DFT results

When Hg3ZnSTe3 [R3m] is calculated with MACE-MPA-0 (machine-learned potential), the C44 is 13.26 GPa, the Poisson's ratio (Hill) is 0.326, the speed of sound (longitudinal, polycrystalline) is 2.935 km s⁻¹, the transverse acoustic velocity v_T in polycrystalline form is 1.492 km s⁻¹ and the θ_D from elastic constants is 155.6 K.
We ran HSE on brownmillerite-type Ca2Al2O5 (remark: doubtful) and found that its hole effective mass m_h* harmonically averaged over directions is 1.231 m_e.
We ran GGA-PBEsol on hexagonal Sc4ZnC2Pb [No. 187] and found that its electronic density of states near the Fermi level (within about 0.2 eV) is 0.760 states/eV per atom, its Hill shear modulus is 41.78 GPa, its VRH Young's modulus is 107.9 GPa, its C11 is 180.0 GPa, its C12 is 58.35 GPa and its C13 is 46.64 GPa.
We ran r²SCAN on monoclinic Pb5HgS6 [No. 12] ((001) plane strained biaxially by +0.8%) and found that its electron band mass is 0.22 m_e.
We ran GGA-PBEsol on tetragonal Mg4LaGa3 [No. 123] and found that its electronic density of states near the Fermi level (within about 0.2 eV) is 0.372 states/eV per atom, its Hill shear modulus is 35.80 GPa, its VRH Young's modulus is 87.81 GPa, its C11 is 92.90 GPa, its C12 is 36.79 GPa and its C13 is 30.60 GPa.
Measurements on CsGeTaS5 (P-1) find a = 7.012, b = 7.202, c = 9.267 Å (cell quoted from ICSD entry 417875, on the paper's own axes). Measurements on CsGeTaS5 (triclinic, P-1) at ambient pressure find a density of 4.363 g/cm³ (calculated from X-ray cell). We ran r²SCAN on triclinic CsGeTaS5 [No. 2] (under 3 GPa pressure) and found that its length of lattice vector a is 6.940 Å, its b lattice parameter is 6.893 Å, its c is 8.850 Å, its D_calc is 4.738 g/cm³, its average nearest-neighbor distance ⟨d_NN⟩ is 2.400 Å and its shortest S nearest-neighbour distance is 2.181 Å.
We ran HSE on Y3Mg4Al2 [C2/m] (on the lattice of Y3In4Al2) and found that its computed band gap E_g is 0.0 eV.
When SbAlAs2 [P3m1] is calculated with rSCAN, the computed band gap E_g is 0.0 eV.
We ran AM05 on tetragonal HfPdFeGa [No. 119] (remark: doubtful: it includes the strain energy of another functional's geometry) and found that its heat of formation is -0.5 eV/atom.
When orthorhombic MgTi2O4 [No. 63] ((001) plane strained biaxially by +1.5%) is calculated with MS-B86bl, the electronic density of states near the Fermi level (within about 0.4 eV) is 0.436 states/eV per atom.
When monoclinic SnSi6C3Ge4 [No. 8] is calculated with r²SCAN (remark: doubtful: it includes the strain energy of another functional's geometry), the heat of formation is 0.2 eV/atom.
When tetragonal ZrInAl2 [No. 123] is calculated with DFT-LDA, the lowest optical phonon frequency at Γ (imaginary shown as negative) is 126.1 cm⁻¹.
We ran GGA-PBEsol on Ti3Mo2Al [P4/mmm] and found that its atomic volume is 16 Å3/atom.
When monoclinic Ga4Al4AsPSb6 [No. 8] (under 3 GPa pressure) is calculated with r²SCAN, the electronic density of states near the Fermi level (within about 0.4 eV) is 0.041 states/eV per atom.
When GePS [C2/m] is calculated with SCAN+rVV10, the electronic density of states near the Fermi level (within about 0.2 eV) is 0.284 states/eV per atom.
When trigonal Pd2Zn3 [No. 164] ((0001) plane strained biaxially by +1%) is calculated with r²SCAN, the atomic volume is 16 Å3/atom.
When tetragonal DyCuNiGe2 [No. 119] (uniaxially strained by -4.5% along [100]) is calculated with GGA-PBEsol, the atomic volume is 16 Å3/atom.
When Mg4CoCu3 [P4/mmm] is calculated with GGA-PBEsol, the atomic volume is 15 Å3/atom.
We ran SCAN+rVV10 on trigonal Li2Ti7Nb6O30 [No. 143] (uniaxially strained by -3% along [1-100]) (remark: doubtful) and found that its hole effective mass m_h* harmonically averaged over directions is 3.241 m_e.
We ran GAM on rhombohedral Sb5Ga3N4As4 [No. 160] (remark: doubtful: it includes the strain energy of another functional's geometry) and found that its heat of formation is 0.4 eV/atom.
We ran optB88-vdW on cubic NbTe2 [No. 205] and found that its electronic density of states near the Fermi level (within about 0.4 eV) is 1.372 states/eV per atom.
When monoclinic ordered BaSi0.25Ge0.75 [No. 8] (uniaxially strained by +1.6% along [010]) is calculated with HSE, the atomic volume is 33 Å3/atom.
We ran r2SCAN+rVV10 on monoclinic PtTaF6 [No. 12] ((100) plane strained biaxially by -2.4%) and found that its length of lattice vector a is 8.522 Å, its b lattice parameter is 5.903 Å, its c is 4.826 Å, its D_calc is 7.101 g/cm³, its average nearest-neighbor distance ⟨d_NN⟩ is 1.946 Å and its shortest Pt nearest-neighbour distance is 2.158 Å.
We ran HSE on tetragonal Ca3ScAu4 [No. 123] ((001) plane strained biaxially by -4.5%) and found that its electronic density of states near the Fermi level (within about 0.2 eV) is 0.458 states/eV per atom.